GGA-PBEsol run on KAg2PS4 [I-42m, No. 121] finished: cell parameter a = 6.504 Å, cell parameter along the c axis = 8.278 Å; vs observed: a = 6.598, c = 8.155 Å (single crystal, 293 K, single-crystal X-ray diffraction)
GFN1-xTB (tight binding) run on IrPtCo2Ni4Si8 [Cm, No. 8] (remark: doubtful: it relaxed to a cell whose proportions differ from the given one's by over 8%) finished: V/N = 14 Å³ per atom
r²SCAN run on ZrSn3AsTe7 [Cm, No. 8], pair in the far arrangement (remark: doubtful: it includes the strain energy of another functional's geometry) finished: energy of the pair relative to the two isolated defects = 0.480 eV
rev-vdW-DF2 run on alpha-MoTe2 finished: V/N = 25 Å³ per atom; vs observed: volume 24.96 Å³/atom (diffraction)
GGA-PBEsol run on zirconium platinum silicide ZrPtSi2 [Pmn21, No. 31], neutral Va_{Pt}, 32 atoms/cell finished: average nearest-neighbor outward relaxation at the defect site = -0.043 Å, largest displacement of a host atom = 0.121 Å
GGA-PBEsol run on copper indium aluminum oxide Cu2InAlO4 [P-3m1, No. 164], neutral In_{Al}, 32 atoms/cell finished: calculated width of the largest electronic gap close to EF = 0.707 eV, calculated ε(lowest unoccupied) − ε(highest occupied) = 0.707 eV
AM05 run on intermetallic CoFe, (001) slab, parent-cubic {110} orientation, with a thickness of about 8 Å finished: electronic density of states near the Fermi level (within about 0.2 eV) = 1.407 states/eV per atom, spin polarization near EF = -73.17 %, largest local magnetic moment (spin contribution) = 2.629 μ_B
PET-OMat-S (machine-learned potential) run on titanium tantalum silicide TiTaSi4 [Pmma, No. 51], (100) surface plane, 3.6 Å thick layer finished: γ_surf = 1.6 J/m2
GGA-PBE run on ZnGeN2 [R3m], Al substituting for Zn, 1 in 7 finished: cell parameter a = 3.240 Å, cell parameter along the c axis = 15.82 Å, ⟨dNN⟩ (dopant site, 4-fold coordination) = 1.899 Å, atomic volume change ΔΩ/Ω0 = 0.046 %
PET-OMAD-S (machine-learned potential) run on In2GaP2Sb [P3m1, No. 156] finished: C44 = 22.63 GPa, ν (Hill average) = 0.315, theoretical Vickers hardness (Hv, empirical model) = 3.622 GPa
B3LYP run on K2Pt4Se3S3 [Cm, No. 8], neutral Va_{Pt} (site 3 of 3), 24 atoms/cell finished: calculated ε(lowest unoccupied) − ε(highest occupied) = 0.784 eV
GGA-PBE run on Nb2WCN2 [P3m1, No. 156], (11-20) surface plane, 8.8 Å thick layer finished: γ_surf = 3.0 J/m2
GGA-PBEsol run on yttrium scandium boride YSc3B8 [P6/mmm, No. 191], C_{B} (site 1 of 2), 1 of 16 replaced finished: substitution energy E_sub = 0.4 eV
PET-OMat-S (machine-learned potential) run on CdSn5S6 [Pm], neutral Sn vacancy (site 4 of 5), 24-atom cell, from the pure elements (remark: doubtful: it includes the strain energy of another functional's geometry) finished: formation energy E_f = 1.1 eV
GGA-PBE run on Ni2GeSi [Pmn21], (100) surface, 6.8 Å film finished: workfunction = 4.6 eV
rev-vdW-DF2 run on Hf3SnS6Se2, nanosheet finished: ionization potential = 6.4 eV
GGA-PBE run on V2Si3C5 [P3m1, No. 156], neutral C_{Si} (site 2 of 3), relative to the pure elements, supercell of 40 atoms finished: formation energy E_f = 3.7 eV
HSE run on Sb4Se3Te3 [C2/m, No. 12], nanosheet, layer count 1 finished: electron affinity (EA) = 4.5 eV
PBE0@PBE run on Zr2SSe3 [Cm, No. 8] finished: calculated width of the largest electronic gap close to EF = 2.039 eV, calculated ε(lowest unoccupied) − ε(highest occupied) = 2.039 eV
r2SCAN+SOC run on Pd [Fm-3m, No. 225], (111) surface plane, 8.9 Å thick layer finished: electronic density of states near the Fermi level (within about 0.2 eV) = 2.005 states/eV per atom
GGA-PBE run on magnesium silver copper antimonide Mg2AgCuSb2 [R3m, No. 160], Mn_{Cu}, 1 of 4 replaced finished: substitution energy E_sub = 0.6 eV
PBE+D3(BJ) run on HfSeTe [P3m1, No. 156], nanosheet, 4-layer finished: electronic density of states near the Fermi level (within about 0.2 eV) = 0.220 states/eV per atom
MACE-MPA-0 (machine-learned potential) run on MoSTe [Cm, No. 8], neutral Va_{S} (site 3 of 3), relative to the pure elements, supercell of 27 atoms (remark: doubtful: it includes the strain energy of another functional's geometry) finished: formation energy E_f = 3.0 eV
DFT-LDA run on intermetallic WMo3Co4 [P-6m2, No. 187] finished: spin polarization near EF = -6.96 %
GGA-PBE run on gadolinium iron antimonide GdFe2Sb2 [I4/mmm, No. 139] finished: electronic density of states near the Fermi level (within about 0.2 eV) = 0.768 states/eV per atom, spin polarization near EF = -51.55 %, largest local magnetic moment (spin contribution) = 6.847 μ_B
SevenNet-l3i5 (machine-learned potential) run on Al5P2As3 [R3m], (11-20) surface, 6.0 Å film finished: γ_surf = 0.8 J/m2
GGA-PBEsol run on orthorhombic OsB2 [Pmmn], (100) surface, 5.7 Å film finished: calculated bandgap energy = 0.0 eV; vs observed: bulk OsB2 (Pmmn): band gap 0 eV (a metal, no gap)
r2SCAN+rVV10 run on lead hafnium titanium oxide Pb2HfTiO6 [P4/mmm, No. 123] finished: formation enthalpy = -2.7 eV per atom
r²SCAN run on SiO2 [P6222] finished: electron effective mass m* = 0.52 m_0; vs observed: SiO2 (amorphous): electron mass 0.5 m_e (film, tunnelling effective mass, thermally grown thin oxide, Fowler-Nordheim tunnelling)
GGA-PBE run on HfMoN2 [P-6m2], (11-20) surface, 5.5 Å film finished: average nearest-neighbour interatomic distance = 2.106 Å, geometric slab thickness excluding atomic radii = 4.402 Å, shortest interatomic distance = 2.018 Å
GGA-PBE run on aluminum oxide Al2O3 [R3m, No. 160], Ge_{Al} (5-fold site), 1 of 14 replaced finished: substitution energy E_sub = 6.4 eV
GGA-PBEsol run on yttrium scandium aluminum oxide Y2ScAlO6, (11-20) slab, thickness ≈ 8 Å, S substituted for the outermost O finished: average nearest-neighbour interatomic distance = 2.026 Å, thickness excluding van der Waals radii = 8.483 Å, distance from a substituted site to the nearest host atom in the film = 2.272 Å